Calculated properties

With HSE06+D3, we obtain for beta-O2Te (ε = +1.6% along [001], all other strain components zero) a theoretical band gap Eg of 3.5 eV. When unstrained O2Te (Pbca) is measured, the optical gap is 3.7 eV (optical absorption). With MS1, we obtain for AlAs4B3 in R3m (ε = +3% along [1-100], all other strain components zero) a theoretical band gap Eg of 0.4 eV.